DFT results

According to r2SCAN, BaHgO2 in P6322 has a V/N of 21 Å³ per atom. Measurements on it find a volume of 20.59 Å³/atom (diffraction). According to r2SCAN+U+rVV10, CrThO4 in I41/amd has a V/N of 14 Å³ per atom. According to HSEsol, Na3As-type sodium phosphide has a V/N of 23 Å³ per atom. In the lab, Na3P (P63/mmc) shows a volume of 23.32 Å³/atom (165 K, diffraction). According to r2SCAN+rVV10, AgBiTe2 in P-3m1 has a V/N of 29 Å³ per atom. According to r2SCAN, GdMgPd<sub>2</sub> in Fm-3m has a V/N of 19 Å³ per atom. According to r2SCAN+rVV10, Ba<sub>2</sub>Cd in I4/mmm has a V/N of 46 Å³ per atom. Measurements on Ba2Cd (I4/mmm) find a volume of 46.23 Å³/atom (diffraction). At the r2SCAN+U+rVV10 level, Li2MnCl5 in C2/m shows a V/N of 20 Å³ per atom. According to r2SCAN+U, Li3MgCo4O8 in R-3m has a V/N of 8 Å³ per atom. According to r2SCAN, YTl in P4/mmm has a V/N of 27 Å³ per atom. When YTl (Pm-3m) is measured, the volume is 26.39 Å³/atom (diffraction). According to r2SCAN+rVV10, Rb2HgTe in Fm-3m has a V/N of 38 Å³ per atom. At the r2SCAN level, Hf8Ni2Al9 in P-6m2 shows a V/N of 17 Å³ per atom. According to r2SCAN, BaRu2O5F2 in C2 has a V/N of 14 Å³ per atom. At the r2SCAN+U level, Ce<sub>2</sub>UO<sub>5</sub> in R-3m shows a V/N of 15 Å³ per atom. At the PBE level, L21 Ni<sub>2</sub>TaAl shows a V/N of 13 Å³ per atom. At the r2SCAN+U level, Rb<sub>3</sub>CoCl<sub>5</sub> in I4/mcm shows a V/N of 31 Å³ per atom. According to r2SCAN+U, rubidium iron molybdate in P-3m1 has a V/N of 18 Å³ per atom.